First-principles data

r2SCAN+rVV10 predicts that Pd2AuTe4 [C2/m] has a volume of 24.4 Å³ per atom.

r²SCAN predicts that ZrRh4Zn2Al [P4/mmm] has a volume of 14.3 Å³ per atom.

r²SCAN gives hexagonal Ti4SnC2Se [P-6m2, No. 187] a volume of 14.2 Å³ per atom.

r²SCAN gives monoclinic Mn3Te2Se2 [C2/m, No. 12] a volume of 23.3 Å³ per atom.

Measurements on LaCu2Sn2 (P4/nmm) find a volume of 20.94 Å³/atom (diffraction). r²SCAN predicts that tetragonal LaCu2Sn2 [P4/nmm, No. 129] has a volume of 21.5 Å³ per atom.

r²SCAN predicts that hexagonal Ca6GaSn2 [P-62m, No. 189] has a volume of 31.3 Å³ per atom.

r²SCAN gives trigonal Ga7Al2 [P-31m, No. 162] a volume of 17.3 Å³ per atom.

r²SCAN gives monoclinic Na3Ce2NpN6 [C2/m, No. 12] a volume of 15.1 Å³ per atom.

r²SCAN gives Ba12Sr3Ca [P4/mmm] a volume of 63.9 Å³ per atom.

r²SCAN predicts that monoclinic V3Pd7 [C2/m, No. 12] has a volume of 14.6 Å³ per atom.

Measurements on KSCN (Pbcm) find a volume of 20.93 Å³/atom (diffraction). r²SCAN predicts that KSCN [Pbcm] has a volume of 21.0 Å³ per atom.

r²SCAN predicts that monoclinic V6Ru5Ir [P2/m, No. 10] has a volume of 13.5 Å³ per atom.